[revTPSS] rutile tantalum(IV) oxide [P42/mnm], at 6 gigapascals: volume per atom = 11.6 Å^3/atom; vs experimental value: TaO2 (I41/a) at ambient pressure: volume = 11.31 Å³/atom (diffraction)
[PBEsol+D3(BJ)] Al2SbP [P-4m2], 67% unlike-species pairs, Pm ordering: calculated band gap Eg = 0.50 eV
[MACE-MPA-0 (machine-learned potential)] Fe2Pt3Ni3 [C2/m], (001) biaxial strain, ε = +1%: volume per atom = 13.4 Å^3/atom
[PBE] Pb6SeTe5 [P2/m], shear strain of +1.5% between the [100] and [001] directions: strain energy = 0.957 meV per atom, stress in shear = 0.594 GPa
[PBE] Ga3O4 [Fd-3m]: mass density = 5.680 g/cm³, average distance from each atom to its closest neighbor = 2.051 Å, unit-cell parameter a = 8.613 Å, average distance from the Ga site to its first coordination shell = 2.051 Å
[PET-OMat-S (machine-learned potential)] TaTiO4 [Cmmm]: volume per atom = 11.5 Å^3/atom
[r2SCAN] Pb2SeTe [Cm]: calculated band gap Eg = 0.93 eV; vs experimental value: PbSe0.5Te0.5 (alloy, Fm-3m): band gap = 0.3 eV (300 K, optical gap)
[PBE] half-Heusler yttrium palladium bismuthide [F-43m] (remark: without LO-TO splitting): highest-frequency Γ mode without LO–TO splitting = 152 cm⁻¹
[LDA] paraelectric lithium metaniobate, (0001) biaxial strain, ε = +1.5%: out-of-plane strain normal to (0001) = -1.126 %
[PBEsol] Ti2TaNbB8 [Pmmm]: unit-cell parameter a = 3.057 Å, cell parameter along the b axis = 5.297 Å, lattice constant c = 6.460 Å, mass density = 7.240 g/cm³, average distance from each atom to its closest neighbor = 1.974 Å, minimum first-shell coordination distance d_min of Nb = 2.427 Å
[PBE] MnSi2 (manganese disilicide) [Fm-3m]: wavenumber of the lowest-lying optical phonon at the Brillouin zone centre (negative if imaginary) = 283.7 cm⁻¹
[PBEsol] Cd5SnS2Se4 [P3m1]: average electron effective mass = 0.14 m0